Li2WO4 (I-42d) was studied in HSE06 hybrid DFT, where its volume per atom equals 13 Å^3/atom. As measured, Li2WO4 (C2/c) has a volume of 10.36 Å³/atom (diffraction).
CuTiF6 (P-1) was studied in r2SCAN meta-GGA, where its volume per atom equals 13 Å^3/atom.
LiMg2AlO4 (Fmmm) was studied in r2SCAN meta-GGA, where its volume per atom equals 9 Å^3/atom.
Within DFT (PBE), chalcostibite CuSbS2 (Pnma) is found to have a volume per atom of 21 Å^3/atom. Experiment gives CuSbS2 (Pnma) a volume of 20.70 Å³/atom (diffraction).